Calculated properties

Task: estimate the PBE result for a two-dimensional crystal of Mg3CuCl8 (-0.8% biaxial strain in its plane).
Answer: mean distance to the closest neighbouring atom 2.456 Å, thickness t measured between outermost atomic centres 2.814 Å, distance from magnesium to the closest atom in its first coordination shell 2.480 Å and first-shell Mg bond distance (max.) 2.535 Å

Q: What does WC give for MgCdZn2S4 (Amm2) (+2.4% biaxial strain in the (010) plane)?
A: The calculated band gap Eg is 1.75 eV.

Task: estimate the PBEsol result for TiYAl2O6 (P4/mmm) (at 20 GPa).
Answer: average volume per atom 8.9 Å³/atom

Q: What does MACE-MPA-0 (machine-learned potential) give for L12 TiPt3 (Pm-3m)?
A: The G_VRH is 112.0 GPa, the polycrystalline Young's modulus (Hill) is 292.4 GPa, the elastic stiffness coefficient c11 is 370.4 GPa, the elastic stiffness coefficient c12 is 190.7 GPa, the elastic stiffness coefficient c44 is 129.7 GPa and the polycrystalline Poisson's ratio ν (Hill average) is 0.305.

Q: What does rSCAN give for a two-dimensional crystal of BiSbSe3 (remark: doubtful)?
A: The E_vac − E_CBM is 5.10 eV.

Task: estimate the PBE0 result for ordered Mo0.75W0.25Se2 (Pmm2) (+0.75% biaxial strain in the (010) plane).
Answer: calculated band gap Eg 1.93 eV

Q: What does rev-vdW-DF2 give for romarchite (SnO) (started as Cmce (form 2))?
A: The average volume per atom is 17.9 Å³/atom.
In the lab, it shows a volume of 17.46 Å³/atom (diffraction).

Task: estimate the PBE+U result for Ho3GdIr14C6 (P6/mmm).
Answer: ΔHf -0.01 eV atom⁻¹

Q: What does PBEsol give for HgZnSnS4 (I-4) (-1.5% uniaxial strain along [110])?
A: The lattice constant c is 10.74 Å, the crystallographic density Dx is 5.165 g/cm^3, the mean distance to the closest neighbouring atom is 2.370 Å, the distance from tin to the closest atom in its first coordination shell is 2.418 Å, the first-shell Sn bond distance (max.) is 2.419 Å and the ⟨ε⊥⟩ is 0.380 %.

Task: estimate the PBE result for ordered Cd0.5Zn0.5Te (P3m1) (at 1.5 GPa).
Answer: calculated minimum direct band gap 0.909 eV

Task: estimate the LDA result for ordered SnS1.25Se0.75 (Cm) (Cm order with 50% unlike pairs).
Answer: average volume per atom 23.3 Å³/atom

Task: estimate the PBE result for Mn3Co3Sn2 (Amm2).
Answer: electronic density of states near the Fermi level (within about 0.2 eV) 1.055 states/eV per atom, spin polarization P close to the Fermi level -37.11 % and maximum atom-resolved spin moment 2.485 Bohr magnetons